the (100) tetragonal Sr8As5Te surface [I-4] was studied in r2SCAN+rVV10, where its vacuum work function equals 2.02 eV.
Within DFT (PBEsol), Ta3Si [P42/n] is found to have a bulk modulus K of 220 GPa.
Within DFT (PBEsol), cubic Ta63NbN64 [Fm-3m] is found to have a ΔE_f of -1.05 eV per atom.
inverse spinel MgGa2O4 [Imma] was studied in r2SCANh, where its computed energy band gap equals 4.43 eV.
MnP-type NiSi [Pnma] was studied in r2SCAN, from the Fermi surface, where its direction-averaged plasma frequency equals 5.43 eV. In the lab, it shows a plasma energy of 3.8 eV (Drude fit to optical constants).
monoclinic ZnZrNb2O8 [P2] was studied in r2SCAN+rVV10, where its atomic volume equals 11.6 A^3/atom.
Within DFT (PBEsol), the (42-1) surface of Ni5B2 [C2/c] (no spin) is found to have a surface energy per unit area of 2.80 J/m².
Within G0W0@r2SCAN (with r2SCAN's spin-orbit coupling added), Ba2SnTe3 [C2/c] is found to have a computed direct QP gap (G₀W₀+SOC) of 2.60 eV and a computed minimum direct gap minus fundamental gap from G0W0 with spin-orbit coupling of 0.02 eV.
the (010) monoclinic Li6V2O7 surface [C2/c] was studied in r2SCAN meta-GGA, where its adsorption energy of intact H2 (r²SCAN) equals -0.12 eV.
Within r2SCANh, wolframite-type zinc tungsten oxide is found to have a computed minimum direct band gap of 4.24 eV, a bandgap calculated with spin–orbit coupling (SOC) of 4.19 eV, a calculated density of 7.96 g/cm3 and an energy above the convex hull of competing phases of -56 meV per atom. In experiments on it, the density is 7.87 g/cm³.
monoclinic Ba2Y3S6 [C2/m] was studied in r2SCAN+rVV10, where its elongation of the equilibrium crystal habit equals 1, its flatness of the equilibrium crystal habit equals 1.042, its area fraction of the dominant facet family in the Wulff shape equals 59 %, its area-weighted mean surface energy from the Wulff construction equals 0.63 J/m² and its formation energy at a particle size of 5 nm equals -2.273 eV per atom.
The (11-20) surface of MgAl5O7N [R3m] was studied in r2SCAN meta-GGA, where its surface energy per unit area equals 2.28 J/m².
monoclinic arsenic(III) selenide (As2Se3) [C2/m] was studied in a fit to the RPA's screening (on r2SCAN's bands), where its screening wave vector equals 1.21 Å⁻¹.
Within r2SCAN meta-GGA, TbPdSn [P-62m] is found to have a bulk modulus K of 104 GPa.
hexagonal niobium mononitride (NbN) [P-62m] was studied in r2SCAN meta-GGA, where its calculated density equals 7.75 g/cm3, its atomization energy per atom equals 6.95 eV per atom and its electronic DOS g(E_F) equals 0.117 per eV per atom. Measurements on NbN (NaCl type, Fm-3m) find a cohesive energy of 7.405 eV per atom. Measurements on NbN (hexagonal) find a density of 8.43 g/cm³.
The (20-3) surface of Sc5O7 [C2/m] was studied in r2SCAN+rVV10, where its surface energy per unit area equals 1.49 J/m².